Calculated properties

We ran PBEsol on V3Se4 (space group C2/m) (+1% (001) biaxial strain) and found that its density of states within about 0.2 eV of the Fermi level is 0.503 states/eV per atom, its spin polarisation near the Fermi level is 15.00 %, its largest spin moment on one atom is 1.657 μB, its energy relative to the unstrained cell is 1.594 meV/atom and its mean in-plane stress, positive in tension is 1.790 GPa.

We ran PBE+D3 on BeS2 (space group Cccm) and found that its calculated smallest direct gap is 1.100 eV.

When FeMnPdNi (space group Pmmm) is calculated with MACE-MPA-0 (machine-learned potential), the shear modulus (Hill average) is 73.05 GPa, the Young's modulus (Hill average) is 188.6 GPa, the Poisson's ratio (Hill average) is 0.291, the longitudinal speed of sound in a polycrystal is 5.336 km/s, the transverse speed of sound in a polycrystal is 2.897 km/s and the elastic Debye temperature is 407.6 K.

When GeSi7 (space group Pm) is calculated with LDA, the volume is 20.1 Å³ per atom.

When Sr2ScTaO6 (space group P4/mmm) is calculated with PBEsol (remark: doubtful), the hole mass (harmonic mean over directions) is 1.432 m_e.

When Ba2FeNbO6 (space group P4/mmm) (-3% (001) biaxial strain) is calculated with PBEsol (remark: not the ground state), the volume is 12.8 Å³ per atom.

We ran MS2 on a freestanding sheet of FeS and found that its work function is 4.87 eV.

When Ni3Cu3Sn2 (space group Pmm2) (under uniaxial strain of -1% in the [001] direction) is calculated with PBEsol, the density of states within about 0.2 eV of the Fermi level is 0.497 states/eV per atom, the energy relative to the unstrained cell is 0.486 meV/atom and the uniaxial stress, positive in tension is -1.173 GPa.

When Pt2CoNiSi4 (space group Pm) is calculated with MACE-MPA-0 (machine-learned potential), the lowest optical phonon at the zone centre (negative if imaginary) is 87.74 cm⁻¹.

We ran SevenNet-l3i5 (machine-learned potential) on LiPb2LaTi4O12 (space group I4/mmm) and found that its volume is 12.2 Å³ per atom.

We ran PBE+D3(BJ) on InTeI (space group P21/c) (on the lattice of AuTeI) and found that its hole mass (harmonic mean over directions) is 0.447 m_e.

When Cu3TaSe3S (space group R3m) (+1% (11-20) biaxial strain) is calculated with PBEsol, the lattice constant c is 9.899 Å, the density is 6.108 g/cm³, the mean distance to the nearest neighbour is 2.356 Å, the shortest distance from S to its first shell of neighbours is 2.304 Å, the longest distance from S to its first shell of neighbours is 2.311 Å and the strain normal to the (11-20) plane is -0.628 %.

We ran r2SCAN on a freestanding sheet of VReSe2S2 (remark: doubtful) and found that its ionization potential is 5.53 eV.

When MgGd4Pt (space group F-43m) is calculated with PBE+U, the net moment is 5.07 μB per atom.

When kyanite (Al2SiO5) is calculated with SevenNet-l3i5 (machine-learned potential), the volume is 9.5 Å³ per atom. In experiments on it, the volume is 9.19 Å³/atom (diffraction).

When La2Si2O7 (space group P21/m) is calculated with r2SCAN, the mean distance from the La site to its 7 nearest neighbours is 2.505 Å.

We ran r2SCAN on YSc3Al2N6 (space group C2) (+2% (001) biaxial strain) and found that its volume is 11.4 Å³ per atom.

When ZnSnO3 (space group R32) (under 5 GPa pressure) is calculated with PET-OMat-S (machine-learned potential), the volume is 11.5 Å³ per atom.

When YInN2 (space group R-3m) is calculated with PBE, the elastic constant C13 is 80.09 GPa, the elastic constant C33 is 282.6 GPa and the elastic constant C44 is 61.44 GPa.

When MgCd2ZnO4 (space group P3m1) (-1.5% (11-20) biaxial strain) is calculated with r2SCAN+D4, the hole mass (harmonic mean over directions) is 0.540 m_e.

We ran MACE-MPA-0 (machine-learned potential) on NbVNi6 (space group C2/m) (+2% uniaxial deformation along [001], cell otherwise fixed) and found that its energy relative to the unstrained cell is 4.509 meV/atom and its uniaxial stress, positive in tension is 6.061 GPa.

When TiBiFe2O6 (space group R3) (-2.4% uniaxial deformation along [0001], cell otherwise fixed) is calculated with PBEsol, the density of states within about 0.2 eV of the Fermi level is 0.759 states/eV per atom, the largest spin moment on one atom is 3.482 μB, the energy relative to the unstrained cell is 3.895 meV/atom and the uniaxial stress, positive in tension is -4.269 GPa.

We ran PBEsol on TaSiCSn (space group P3m1) and found that its lattice constant a is 3.143 Å, its lattice constant c is 23.05 Å, its density is 8.580 g/cm³, its mean distance to the nearest neighbour is 2.176 Å, its shortest distance from Si to its first shell of neighbours is 1.778 Å and its longest distance from Si to its first shell of neighbours is 1.926 Å.

When a freestanding sheet of MgZnPI (+3% in-plane uniaxial strain perpendicular to the shortest lattice vector) is calculated with MACE-MPA-0+D3(BJ) (machine-learned potential) (remark: without LO-TO splitting), the top optical phonon is 379 cm⁻¹.